First-principles data

At the r2SCAN-L level, In substituting for Ag in BaAg₂Al [P6₃/mmc, no. 194] (1 out of 16) shows a D(E) averaged from about 0.4 eV below to about 0.4 eV above EF of 0.562 states/eV per atom. According to DFT-PBEsol, the (001) surface of Cu2ZrTe3 [C2/m] (21.4 Å film) has a surface energy of 0.39 J m⁻². At the HSE12+SOC level, a (110)-oriented slab of HfTiNbSn (about 12 Å thick, with lead in place of the outermost tin) shows an electron work function of 4.43 eV. At the DFT-HSE06 level, ordered Ba₀.₅Sr₀.₅Ge [Pmc2₁, no. 26] (remark: doubtful: it includes the strain energy of another functional's geometry) shows a formation energy per atom of -0.63 eV/atom. At the DFT-r2SCAN level, Ag substituting for Pd (site 2 of 3) in Hf₄RhPd₃ [Pm, no. 6] (1 out of 12) shows a ΔE_sub of 1.65 eV. At the DFT-r2SCAN level, Ba₂LaNbO₆ [C2/m, no. 12] shows a length of lattice vector a of 10.53 Å, a unit cell dimension b of 6.092 Å, a unit-cell parameter c of 6.171 Å and a conventional-cell β of 125.1 degrees. At the r2SCAN+rVV10 level, SrNiGa₃ [I4mm, no. 107] shows a D(E) averaged from about 0.4 eV below to about 0.4 eV above EF of 0.473 states/eV per atom. According to DFT-HSE06, the (010) surface plane of Y₆C₂NTe₃ [C2/m, no. 12] (thickness t = 11.3 Å) (remark: doubtful: it includes the strain energy of another functional's geometry) has a surface energy of 1.20 J m⁻². According to DFT-HSE06, the (100) surface of In4GaP2As3 [C2] (4.7 Å film) has an electron work function of 4.24 eV. At the DFT-r2SCAN level, TaV3Ir2Co4 [Amm2] shows a cell volume per atom of 12.5 Å³ per atom. According to DFT-PBEsol, Si substituting for Ge in CrCoGe [P6₃/mmc, no. 194] (1 out of 12) has a ΔE_sub of -0.68 eV. According to DFT-HSE06, CoNi [Pnma] has a D(E) averaged from about 0.2 eV below to about 0.2 eV above EF of 0.461 states/eV per atom, a near-EF spin polarization of -53.33 % and a maximum site-projected spin moment of 2.144 Bohr magnetons. In the lab, CoNi (Fm-3m) shows an ordered moment of 1.8 μB (for Co, neutron diffraction). According to WC, Re substituting for Nb in A15 Nb₃Si [Pm-3n, no. 223] (1 out of 24) (remark: doubtful: it includes the strain energy of another functional's geometry) has a ΔE_sub of -0.29 eV. At the rev-vdW-DF2 level, a two-dimensional crystal of α-tin selenide [Pnma, no. 62] (1-layer slab) shows an ionization energy of 4.48 eV. Experimentally, SnSe (orthorhombic (GeS-type, Pnma)) has an ionisation energy of 4.92 eV ((100) face, XPS secondary cut-off). According to DFT-HSE06, Au substituting for Cu (site 5 of 5) in Pt₄NiCu₁₁ [Fmmm, no. 69] (1 out of 22) has a D(E) averaged from about 0.4 eV below to about 0.4 eV above EF of 0.345 states/eV per atom. At the PET-OMat-S (machine-learned potential) level, YLu₅Ru₄Ni₂ [I4/mmm, no. 139] shows an incompressibility of 111 GPa.